DFT results

At the vdW-DF3-opt2 level, MoMgO₄ (#63) shows a theoretical widest gap in the density of states around EF of 4.140 eV and a theoretical electronic gap between occupied and empty levels of 4.140 eV. As measured, MoMgO4 (C2/m) has an optical gap of 4.97 eV (the energy at which the edge's Urbach tails converge, from 100 to 500 K, by optical absorption, on a single crystal).